With DFT-r2SCAN, we obtain for RuIr4 (I4/m) a volume of 14.1 Å³ per atom.
Calculations on LiSr2Pb2 (C2/m) with DFT-r2SCAN yield a volume of 32.3 Å³ per atom.
With DFT-r2SCAN, we obtain for Sr2CuAu3As4 (P-4m2) a volume of 21.4 Å³ per atom.
With DFT-r2SCAN, we obtain for TiVGaC (P-3m1) a volume of 12.7 Å³ per atom.
Calculations on KH2F3 (C2/c) with DFT-r2SCAN yield a volume of 12.0 Å³ per atom.
With DFT-r2SCAN, we obtain for BaZn11Al (C2/m) a volume of 16.7 Å³ per atom.
Calculations on CePdIn4 (Cmcm) with DFT-r2SCAN yield a volume of 23.8 Å³ per atom.
With DFT-r2SCAN, we obtain for V2RhIr (Cmmm) a volume of 13.6 Å³ per atom.
Calculations on CsYPuI6 (P312) with r2SCAN+rVV10 yield a volume of 49.9 Å³ per atom.
With r2SCAN+rVV10, we obtain for Cs6MoP4 (P63mc) a volume of 38.7 Å³ per atom.
Calculations on RaMgCr2O8 (P-3m1) with DFT-r2SCAN yield a volume of 16.0 Å³ per atom.
Calculations on Na8SnSb4 (Fd-3m) with r2SCAN+rVV10 yield a volume of 30.6 Å³ per atom. As measured, it has a volume of 31.27 Å³/atom (diffraction).
With r2SCAN+rVV10, we obtain for C8H14N2O2 (P-1) a volume of 7.9 Å³ per atom.
Calculations on HgBi2 (C2/c) with r2SCAN+rVV10 yield a volume of 31.2 Å³ per atom.
Calculations on Os2NBr8 (C2/m) with r2SCAN+rVV10 yield a volume of 29.4 Å³ per atom.
With r2SCAN+U, we obtain for Cs2Ni3PdF12 (R-3m) a volume of 15.5 Å³ per atom.
Calculations on AgAsO3 (C2/m) with DFT-r2SCAN yield a volume of 12.2 Å³ per atom. Experimentally, AgAsO3 (Pca21) has a volume of 13.57 Å³/atom (diffraction).
With DFT-r2SCAN, we obtain for Na3Rh3GeO8 (R-3m) a volume of 11.3 Å³ per atom.
Calculations on Ba6Rh2PdAu (R3) with DFT-r2SCAN yield a volume of 38.9 Å³ per atom.
With DFT-r2SCAN, we obtain for Ba2Mg4GeSi3 (P-4m2) a volume of 24.4 Å³ per atom.
With r2SCAN+rVV10, we obtain for C18H12Cl3OP (P-1) a volume of 11.4 Å³ per atom.
With DFT-r2SCAN, we obtain for Sc2GaGe (P21/m) a volume of 19.4 Å³ per atom.
With r2SCAN+U, we obtain for CuCd(SeO3)2 (P21/c) a volume of 14.3 Å³ per atom. Measurements on it find a volume of 14.13 Å³/atom (293 K, diffraction).
With DFT-r2SCAN, we obtain for TiNiRhGa (F-43m) a volume of 13.4 Å³ per atom.